DFT results

Calculations on Y2Ga2Se (R-3m) with r2SCAN yield a cell length a of 4.110 Å, a lattice parameter c of 22.87 Å, a theoretical density of 5.902 g/cc, a mean distance to the closest neighbouring atom of 2.749 Å, a min. Ga–1NN distance of 2.449 Å and a longest Ga bond length in the first coordination shell of 2.449 Å. Calculations on Pb₂CaNP (#123) with HSE06 yield a calculated band gap of 0.0 eV. Calculations on nickel platinum telluride (NiPt₃Te₄) (#69) (+3% isotropic strain within the (001) plane) with OFR2 yield a calculated band gap of 0.0 eV. With revTPSS, we obtain for Zr₆CN₅ (#12) (uniaxially strained by +2% along [010], zero transverse strain) a near-Fermi-level density of states (DOS, window half-width ≈ 0.4 eV) of 0.291 states/eV per atom. With MACE-MPA-0 (machine-learned potential), we obtain for Ga4N2AsSb (P3m1) (remark: without LO-TO splitting) a top zone-centre optical mode of 490 1/cm. With PET-OMat-S (machine-learned potential), we obtain for Ir₃Ni₃Ge₂Si₂ (#8) a Voigt–Reuss–Hill shear modulus of 39.43 GPa, an E_VRH of 110.6 GPa, a Voigt-Reuss-Hill Poisson ratio ν_VRH of 0.402, a v_L (polycrystal) of 4.662 km s⁻¹, a polycrystalline shear wave velocity of 1.887 km s⁻¹ and a Debye temperature (elastic) of 262.0 K. With PET-OMat-S+D3(BJ) (machine-learned potential), we obtain for C₁₂H₁₀Cl₂HgN₂O₄ (#2) (-3% isotropic strain within the (001) plane) an E_strained − E_unstrained of 1.437 meV per atom and a mean in-plane stress σ_∥ (positive = tensile) of -0.703 GPa. Calculations on intermetallic Mn₂CoPt₂Cu₃ (#38) with PBEsol yield a near-Fermi-level density of states (DOS, window half-width ≈ 0.2 eV) of 0.654 states/eV per atom, a spin polarization near the Fermi level of 9.65 % and a largest local magnetic moment (spin contribution) of 3.416 μ_B. Calculations on intermetallic Ca₂Pd₃AgGa₄ (#115) with r2SCAN yield a cell length a of 4.190 Å, a lattice parameter c of 10.91 Å, a theoretical density of 6.816 g/cc, a mean distance to the closest neighbouring atom of 2.663 Å, a min. Ga–1NN distance of 2.496 Å and a longest Ga bond length in the first coordination shell of 2.575 Å. With PBEsol, we obtain for intermetallic Ni₅Cu₇ (#156) ((0001) biaxial strain, ε_∥ = +2.4%, ε_⊥ = 0) a mean distance to the closest neighbouring atom of 2.496 Å, a min. Ni–1NN distance of 2.449 Å and a longest Ni bond length in the first coordination shell of 2.543 Å. Calculations on HfMoSeTe3 (P-6m2) with LDA yield a near-Fermi-level density of states (DOS, window half-width ≈ 0.4 eV) of 0.380 states/eV per atom. With HISS, we obtain for intermetallic CrFe₂Ni₉ (#123) a calculated band gap of 0.0 eV. With PET-OMat-S (machine-learned potential), we obtain for yttrium molybdenum oxide (Y₆MoO₁₂) (#148) an elastic tensor component C44 of 72.14 GPa, a Voigt-Reuss-Hill Poisson ratio ν_VRH of 0.296, a v_L (polycrystal) of 6.573 km s⁻¹, a polycrystalline shear wave velocity of 3.541 km s⁻¹ and a Debye temperature (elastic) of 491.6 K. Calculations on PdNi₅Te₆Se₂ (#160) (under an applied pressure of 1.5 GPa) with PBEsol yield a near-Fermi-level density of states (DOS, window half-width ≈ 0.4 eV) of 0.589 states/eV per atom. Calculations on Y9In3O2 (P-3m1) with r2SCAN yield a volume of 24 Å^3/atom. With PBEsol, we obtain for SnCdTeSe (#123) (under an applied pressure of 2 GPa) a near-Fermi-level density of states (DOS, window half-width ≈ 0.2 eV) of 0.181 states/eV per atom and a Fermi-surface average of v_F of 7.779 10⁵ m/s. With PBEsol, we obtain for lithium gallium selenide (#115) (remark: doubtful) a one-third of the trace of the high-frequency dielectric tensor of 6.168 and a long-wavelength refractive index n_∞ averaged over polarisation directions of 2.483. Calculations on calcium tin oxide (Ca₃Sn₂O₇) (#139) with r²SCAN+rVV10 yield an electron effective mass of 0.35 m_0. Calculations on Sr2Ni2SiGe5 (Amm2) with MACE-MPA-0 (machine-learned potential) yield a volume of 19 Å^3/atom. With PET-OMat-S (machine-learned potential), we obtain for In₄Al₂N₃P₃ (#156) a lowest zone-centre optic mode frequency (negative when imaginary) of 28.25 1/cm. With PBEsol, we obtain for Ni2AgCu2Al5 (C2/m) (-1.2% biaxial strain in the (010) plane) (remark: doubtful) an E_strained − E_unstrained of 3.306 meV per atom. Calculations on 36H-SiC (P3m1) with r2SCAN yield a volume of 10 Å^3/atom. Experiment gives it a volume of 10.33 Å³/atom (diffraction). Calculations on HfTi₃SiC₂ (#63) with LDA yield a near-Fermi-level density of states (DOS, window half-width ≈ 0.4 eV) of 0.492 states/eV per atom. Calculations on Cs₄KCuO₂Se (#123) with PBEsol yield a volume of 33 Å^3/atom.